DFT results

Formula & Symmetry & Case & Theory & Result & expt. \\
\hline
ordered Zr$_{0.5}$Ti$_{0.5}$Se$_2$ & P2/c & - & r2SCAN+rVV10 & ε$_s$ 80.4 & - \\
Na(NH$_3$)I & Cc & - & r²SCAN & high-frequency dielectric constant ε$_∞$ (r2SCAN) 2.42 & - \\
Li$_5$Pd$_4$Zn$_2$Ga$_7$ & P-3m1 & - & PBEsol, Reuss's bound at 300 K & PBEsol Reuss bulk modulus K$_R$ at room temperature 82.7 GPa & - \\
TeO2 & Pnma & - & HSE & calculated energy gap 4.25 eV & TeO2 (α, P41212): optical gap 3.75 eV \\
Hf$_2$BN & R3m & - & r²SCAN & calculated energy gap 0.00 eV & - \\
Ta$_2$ReTc & Fm-3m & - & PBEsol, harmonic & lowest Γ-point optical phonon frequency (PBEsol, negative if imaginary) 170 cm^-1; highest zone-centre vibrational frequency in PBEsol neglecting LO–TO splitting 225 cm^-1; PBEsol frequency of the softest cell-doubling mode (negative values denote imaginary modes) 113 cm^-1; most negative phonon frequency (PBEsol, 0 if no imaginary modes) 0 cm^-1; ω$_{max}$ (PBEsol phonons) 240 cm^-1; average phonon wavenumber in GGA-PBEsol 170 cm^-1 & - \\
CaZnF$_4$ & I4$_1$/a & - & r²SCAN & atomic volume 12.7 Å^3/atom & volume 13.00 Å³/atom (diffraction) \\
antiperovskite Sr3PbN & - & - & GGA-PBE & mass per unit volume 5.44 g cm⁻³; energy relative to competing phases -48 meV/atom; energy of cohesion 3.20 eV per atom; DOS at the Fermi level 0.91 per eV per atom & - \\
Zn2Ge2AsP3 & Fmm2 & - & r2SCAN+D4 & atomic volume 20.2 Å^3/atom & - \\
inverse perovskite La$_3$InN & - & - & GGA-PBEsol & ρ(300 K) for 8 nm × 8 nm wire 48.7 μΩ·cm & - \\
SrF (strontium monofluoride) & P4/nmm & - & r²SCAN & phonon-limited resistivity at room temperature along the most conductive direction (r2SCAN) 4.97 μΩ·cm; maximum-to-minimum directional resistivity ratio from the r²SCAN functional 72.00; r2SCAN electron-phonon resistivity at 77 K in the Ziman approximation 1.24 μΩ·cm; phonon-limited temperature coefficient of resistivity α (r2SCAN, 300 K) 0.361 % per K; Drude relaxation time at room temperature (r2SCAN) 64.2 fs; unscreened plasma frequency ω$_p$ from the r²SCAN functional 3.21 eV & - \\
YBC & C2/m & - & r²SCAN & mass per unit volume 4.40 g cm⁻³; DOS at the Fermi level 0.211 per eV per atom & - \\
K4BaSi3O9 & Ama2 & - & r²SCAN & atomic volume 15.9 Å^3/atom & - \\
Au3Tl2Sb2 & P2/m & - & r²SCAN & magnetic moment per atom 0.00 μB per atom & - \\
LiCuBeSi & F-43m & - & r²SCAN & formation energy per atom -0.05 eV per atom & - \\
HfFeC$_2$ & Amm2 & - & r²SCAN & largest atom-resolved magnetic moment 0.97 Bohr magnetons; net magnetization 0.00 T; magnitude of the spin polarisation P at the Fermi energy 0.0 %; energy of the lowest non-ferromagnetic order relative to the ferromagnetic state -34 meV per magnetic atom & - \\
K$_2$BrClF$_2$ & Cm & - & r2SCAN+rVV10 & maximum zone-center phonon frequency without the nonanalytic correction 345 cm^-1; dominant Raman peak position (120–400 cm⁻¹ window) 345 cm^-1; scattering efficiency S of the strongest band at Raman shifts from 120 to 400 cm⁻¹ 554.9 10⁻⁹ per cm and steradian; total Raman efficiency S$_{tot}$ in the 120–400 cm⁻¹ window without LO lines 1170.9 10⁻⁹ per cm and steradian; integrated intensity of the strongest Raman peak between 120 and 400 cm⁻¹ relative to the whole spectrum 37 % & - \\
L12 TaRh$_3$ & - & - & LDA & magnetic moment per atom 0.00 μB per atom & - \\
PbBeO2 & C2221 & - & r²SCAN & high-frequency dielectric constant ε$_∞$ (r2SCAN) 5.04 & - \\
NaZnAs & Pnma & - & r2SCAN+rVV10 & atomic volume 18.9 Å^3/atom & - \\
Pt$_2$TeBr$_2$ & I-4m2 & temperature: 300, carriers: electrons, doping: 19 & r2SCAN's bands with HSE06's correction to the gap (with spin-orbit coupling) & calculated band gap in the presence of spin-orbit coupling 1.83 eV & - \\
AgCuI$_2$ & P-4m2 & - & r²SCAN & formation energy per atom -0.24 eV per atom & - \\
RhTeBr & C2/m & - & r2SCAN+rVV10 & hole effective mass in the heaviest direction 2.59 mₑ; separation ΔE between the top valence band and the next lower band at the hole band edge 0.53 eV; smallest vertical gap to the next band up among states near the conduction band edge 0.41 eV; minimum energy spacing between the highest and second-highest valence bands near the band edge 0.34 eV & - \\
K2Ta2NiAs4 & C222 & - & r²SCAN & ε$_{inf}$ 12.49 & - \\